1. MgBe3O4 in Pmn21: evGW0 theoretical band gap Eg 9.64 eV
2. gamma-iron(III) oxyhydroxide in Cmc2₁, No. 36: GGA-PBE theoretical band gap Eg 0.48 eV
3. KMg₂PCl₂ in P3̄m1, No. 164: r²SCAN+rVV10 theoretical band gap Eg 3.02 eV
4. NaVN₂ in P4/nmm, No. 129: HSE theoretical band gap Eg 0.82 eV
5. Li₅GeN₃ in Imm2, No. 44: evGW0 theoretical band gap Eg 3.64 eV
6. La₂SeS₂ in I4̄2d, No. 122: r²SCAN theoretical band gap Eg 1.99 eV
7. NaCoGeO₄ in P6̄, No. 174: r²SCAN theoretical band gap Eg 1.95 eV
8. Pb₃I₅Br in P1̄, No. 2: GGA-PBE theoretical band gap Eg 2.49 eV
9. Nb₃Sb₇ in Im3̄m, No. 229: r²SCAN theoretical band gap Eg 0.00 eV
10. Rb2TlLuF6 in P21: HSE theoretical band gap Eg 6.37 eV
11. Te2SO7 in Pmn21: HSE theoretical band gap Eg 4.96 eV
12. LuBiCl₆ in R3̄, No. 148: HSE theoretical band gap Eg 4.64 eV
13. Ge₂SeS in R3m, No. 160: DD-RSH-CAM with spin-orbit coupling theoretical band gap Eg 0.42 eV; vs experiment: Ge2SeS (alloy, Pnma): band gap 1.28 eV (optical absorption)
14. HSiBO₃ in R3, No. 146: DD-r²SCANH theoretical band gap Eg 11.98 eV
15. RbCr₂Cl₅ in Cmmm, No. 65: r²SCAN+U+rVV10 theoretical band gap Eg 1.69 eV
16. KLiMn₂O₅ in P1, No. 1: GGA-PBEsol theoretical band gap Eg 1.49 eV
17. technetium(IV) bromide in P2/c, No. 13: HSE theoretical band gap Eg 2.23 eV
18. LiSnN in P3m1: HSE theoretical band gap Eg 1.17 eV
19. NaH₂BCO₅ in P1̄, No. 2: DD-r²SCANH theoretical band gap Eg 10.64 eV
20. BaAuP in P63/mmc: GGA-PBE theoretical band gap Eg 0.00 eV
21. BaNd₂MgO₅ in Immm, No. 71: HSE (remark: 4f levels left out) theoretical band gap Eg 4.11 eV
22. CsInI₄ in P6₂22, No. 180: GGA-PBE theoretical band gap Eg 2.18 eV
23. BaCoF4 in I41/a: r²SCAN+U theoretical band gap Eg 4.57 eV
24. Lu₂CuSe₃Cl in P3m1, No. 156: DD-r²SCANH with spin-orbit coupling theoretical band gap Eg 1.49 eV